First-principles data

* Ag2CdSnSe4 (Aem2): PET-OMat-S (machine-learned potential) average volume per atom 29 Å³/atom
* Ag2O (No. 227): WC average volume per atom 34 Å³/atom; vs observed: Ag2O (Pn-3m): volume = 17.98 Å³/atom (diffraction)
* Co3W (No. 187): EAM (force field) average volume per atom 13 Å³/atom; vs observed: Co3W (P63/mmc): volume = 11.69 Å³/atom (diffraction)
* Pt3Al (Pm-3m), -1.6% biaxial strain in the (110) plane: MEAM (force field) average volume per atom 14 Å³/atom
* HfZrNi2Si4 (P4mm), at 2 GPa: MACE-MPA-0 (machine-learned potential) average volume per atom 15 Å³/atom
* MoSe6W2 (No. 187), at 1.5 GPa: r2SCAN+D3(BJ) average volume per atom 20 Å³/atom
* L12 Pt3Ti (No. 221): MEAM (force field) average volume per atom 15 Å³/atom; vs observed: volume = 14.80 Å³/atom (diffraction)
* MgHg3STe3 (Pmm2): PET-OMAD-S (machine-learned potential) average volume per atom 31 Å³/atom
* SnSb2O6 (C2/c), -2.4% biaxial strain in the (001) plane: SOGGA11 average volume per atom 13 Å³/atom
* F8SrY2 (No. 123): DFT-PBEsol average volume per atom 15 Å³/atom
* NbS4Y (No. 15): DFT-PBEsol average volume per atom 21 Å³/atom
* Ba2IrPtSe6 (No. 225): MS0 average volume per atom 25 Å³/atom
* O4TiV (No. 19): DFT-HSE06 average volume per atom 10 Å³/atom
* Ga6BAs7 (R3m): DFT-PBEsol average volume per atom 21 Å³/atom
* NiRu3Si5W (No. 99): DFT-PBEsol average volume per atom 12 Å³/atom
* Lu2S3 (Pnma), -1% uniaxial strain along [001]: DFT-PBEsol average volume per atom 19 Å³/atom
* CrN2Nb (No. 8): MACE-MPA-0 (machine-learned potential) average volume per atom 10 Å³/atom
* K2NiF4-type Ca2GeO4 (No. 139), -1.5% biaxial strain in the (001) plane: PET-OMat-S (machine-learned potential) average volume per atom 12 Å³/atom; vs observed: unstrained Ca2GeO4 (Pnma): volume = 14.46 Å³/atom (295 K, diffraction)
* Si2WZr2 (No. 127): HSE12s average volume per atom 17 Å³/atom
* CrCuGa2Ir2Ti2 (No. 115), P-4m2 order with 67% unlike pairs: MACE-MPA-0 (machine-learned potential) average volume per atom 14 Å³/atom
* Ba3Fe2GeO9 (No. 164): SevenNet-l3i5 (machine-learned potential) average volume per atom 13 Å³/atom
* OZn (No. 156), -1.2% uniaxial strain along [11-20]: DFT-r2SCAN average volume per atom 12 Å³/atom; vs observed: unstrained OZn (P63mc): volume = 11.90 Å³/atom (293 K, diffraction)
* Sr2SnO2S2 (C2/m): MACE-MPA-0 (machine-learned potential) average volume per atom 20 Å³/atom
* Mg4SSe2Te (C222), -0.8% uniaxial strain along [001]: PET-OMat-S (machine-learned potential) average volume per atom 28 Å³/atom
* LiTaPt2 (P4/mmm): DFT-PBEsol average volume per atom 14 Å³/atom
* LaNa2Se4Y (No. 10): DFT-r2SCAN average volume per atom 27 Å³/atom
* CO2 (No. 136): rVV10 (remark: doubtful: two programs disagree under rVV10) average volume per atom 14 Å³/atom; vs observed: CO2 (Pa-3): volume = 14.82 Å³/atom (150 K, diffraction)
* chalcopyrite-type GeP2Zn: GAM average volume per atom 21 Å³/atom; vs observed: volume = 20.05 Å³/atom (diffraction)
* Ti4TaCrB4 (P3m1): HISS (remark: doubtful) average volume per atom 14 Å³/atom
* ordered In2Se0.5S0.5 (No. 38), +1% biaxial strain in the (001) plane: DFT-PBEsol average volume per atom 25 Å³/atom
* BaBrO6Rh (No. 149): vdW-DF average volume per atom 16 Å³/atom
* C6GeSi5 (P3m1): PET-MAD-S 1.6 (machine-learned potential) average volume per atom 11 Å³/atom